At the DFT-PBEsol level, a Br-for-S substitution (next to 2 Ba, 3 K and 1 Th) in K₂BaThS₄ (P2/m) (1 in 16) (remark: doubtful: the moment doesn't fit the electron count, so bands are partly filled on this k-mesh) shows a net spin magnetization integrated over the cell of 0.658 μB and a max. atomic spin moment m_s of 0.048 μB.
At the DFT-r2SCAN level, a neutral vacant Pu site in PuIn₃ (Pm-3m) (32-atom cell) shows a density of electronic states g(E) within roughly 0.4 eV on either side of the Fermi level of 1.092 states/eV per atom, a spin polarization near the Fermi level of -5.92 %, a net spin magnetization integrated over the cell of 3.315 μB and a max. atomic spin moment m_s of 5.538 μB.
At the DFT-r2SCAN level, a Cs-for-Ba substitution (site 1 of 2) in Ba₃InSb₂O₉ (P-3m1) (16.7% Cs) shows a unit cell dimension a of 5.898 Å, a c-axis length of 7.176 Å, an average nearest-neighbor distance at the 12-coordinate dopant site of 2.985 Å and a volume change per atom of -1.288 %.
According to DFT-r2SCAN, the (11-20) facet of WMoAl₂N₄ (P3m1) (7.5 Å film) has a theoretical band-gap energy of 0.0 eV.
According to DFT (LDA), P substituting for S (site 2 of 2) in Zr3S2Se4 (P3m1) (12.5% P) (remark: doubtful) has a net spin magnetization integrated over the cell of 0.281 μB and a max. atomic spin moment m_s of 0.055 μB.
According to DFT-r2SCAN, a Sn-for-Pb substitution (site 3 of 3) in Pb₄Hf₃TiO₁₂ (Pm) (1 in 8) has a theoretical widest band gap in the vicinity of the Fermi level of 2.786 eV and a theoretical E_gap (HOMO-LUMO) of 2.786 eV.
At the DFT-HSE06 level, Li₃AcAsP (C2/m) shows a compression modulus of 54 GPa.
In experiments on undoped Sr2TiO4 (I4/mmm), the band gap is 3.52 eV (powder, 295 K, diffuse reflectance). At the DFT-HSE06 level, a Na-for-Ti substitution in Ruddlesden-Popper distrontium titanate (I4/mmm) (1 in 5) shows a theoretical widest band gap in the vicinity of the Fermi level of 2.792 eV, a theoretical E_gap (HOMO-LUMO) of 0.047 eV, a net spin magnetization integrated over the cell of 3 μB and a max. atomic spin moment m_s of 0.721 μB.
According to DFT-HSE06, the (100) facet of Hf₃CoGe₂ (Pnma) (5.3 Å film) has a density of electronic states g(E) within roughly 0.2 eV on either side of the Fermi level of 0.503 states/eV per atom.
According to DFT-HSE06, a Te-for-Br substitution in lithium bromide (LiBr) (P4₂/mnm) (1 in 16) (remark: doubtful: it includes the strain energy of another functional's geometry) has a ΔE_sub of 3.1 eV.
At the WC level, Li2PbGeSe4 (I-42m) shows an electron band mass of 0.34 m0.
According to DFT-PBEsol, a neutral As vacancy (site 4 of 5) in In3GaAs4 (P-4m2) (32-atom cell, from the pure elements) has a defect formation energy of 2.0 eV.
According to r2SCAN+D3(BJ), the (10-10) facet of Sc₂BiSe (R-3m) (4.6 Å film) has a theoretical band-gap energy of 0.0 eV.
In experiments on undoped AgGaS2 (I-42d), the band gap is 2.7 eV (77 K, photoluminescence excitation). At the DFT-HSE06 level, a Na-for-Ga substitution in chalcopyrite AGS (I-42d) (1 in 10) shows a theoretical widest band gap in the vicinity of the Fermi level of 2.131 eV and a theoretical E_gap (HOMO-LUMO) of 0.000 eV.
According to DFT-r2SCAN, the (100) surface of MgY2Ga2 (P4/mbm) (3.7 Å film) has a density of electronic states g(E) within roughly 0.2 eV on either side of the Fermi level of 1.052 states/eV per atom.
According to MS1, the (110) surface of CaMgYZn (F-43m) (5.2 Å film) (remark: doubtful: it includes the strain energy of another functional's geometry) has a surface energy of 0.7 J m-2.
At the HSEsol level, a Mo-for-Ru substitution in B2 VRu (1 in 16) shows a density of electronic states g(E) within roughly 0.4 eV on either side of the Fermi level of 0.723 states/eV per atom.
At the r2SCAN+D3(BJ) level, an atomically thin sheet of Mg₃Sn₅O₈ (Cmm2) (1 layer) shows a cleavage energy E_cl of 0.3 J m-2.
At the HSEsol level, the (001) facet of beryllium diphosphide (BeP₂) (P2₁/c) (3.4 Å film) shows a theoretical band-gap energy of 1.4 eV.
According to r2SCAN+D3(BJ), a neutral vacant S site in anhydrous calcium sulfate (CaSO₄) (I4₁/a) (24-atom cell) has a theoretical widest band gap in the vicinity of the Fermi level of 2.832 eV and a theoretical E_gap (HOMO-LUMO) of 0.689 eV.
At the DFT (LDA) level, the (110) surface of Ti3Nb2Ru5 (P4/mmm) (4.3 Å film) (remark: doubtful: it includes the strain energy of another functional's geometry) shows a surface energy of 2.7 J m-2.
At the DFT-HSE06 level, Ba₄Sr₃CaTe₈ (R-3m) (remark: doubtful: it includes the strain energy of another functional's geometry) shows a ΔE_mix vs. R-3m BaSrTe₂ and R-3m BaCaTe₂ of 3.473 meV atom⁻¹.
According to DFT-HSE06, the (10-10) facet of Pb₆STe₅ (P-3m1) (11.7 Å film) has a surface energy of 0.3 J m-2.
At the DFT-PBEsol level, Ti₄MnAu₃ (P4/mmm) shows a density of electronic states g(E) within roughly 0.4 eV on either side of the Fermi level of 0.958 states/eV per atom, a spin polarization near the Fermi level of -0.31 % and a max. atomic spin moment m_s of 0.349 μB.
According to CAM-B3LYP, a neutral B vacancy (site 1 of 2) in CaAlB3O7 (Cmme) (48-atom cell) (remark: doubtful) has a theoretical widest band gap in the vicinity of the Fermi level of 4.810 eV.
According to rev-vdW-DF2, neutral antisite Al on the Sc sublattice (site 2 of 2) in YSc₃Al₂N₆ (C2/m) (36-atom cell) has a theoretical widest band gap in the vicinity of the Fermi level of 0.480 eV and a theoretical E_gap (HOMO-LUMO) of 0.480 eV.
According to DFT-HSE06, the (11-20) facet of BaCuSb (P6₃/mmc) (9.1 Å film) has a theoretical lowest direct band-gap energy E_dir of 1.292 eV.
According to DFT-r2SCAN, neutral antisite Mo on the Ru sublattice (8-fold site) in Mo₂Ru₄CuAl (R-3m) (32-atom cell) has a density of electronic states g(E) within roughly 0.4 eV on either side of the Fermi level of 0.405 states/eV per atom.
At the DFT-PBEsol level, a (10-10) film of Ba2LaAg6 (about 7 Å thick ({11-20} on the underlying hexagonal axes), with Hg for the outermost Ag) shows an average nearest-neighbor distance of 2.992 Å, an out-of-plane distance between the outermost atoms of 4.923 Å and a nearest-neighbour separation between a substitutional atom and the host film of 2.822 Å.
At the DFT-HSE06 level, an In-for-Ga substitution in VRh₃Ga₂ (P4/mmm) (1 in 8) shows a ΔE_sub of 1.1 eV.
At the DFT-PBEsol level, a Sn-for-Bi substitution in a sheet of CuZnBi (1 in 8) (remark: doubtful) shows a density of electronic states g(E) within roughly 0.4 eV on either side of the Fermi level of 0.270 states/eV per atom.
At the DFT-r2SCAN level, the (001) facet of Ti₂Ta₂Nb₂C₃ (C2/m) (21.7 Å film) (remark: doubtful: it includes the strain energy of another functional's geometry) shows a surface energy of 2.6 J m-2.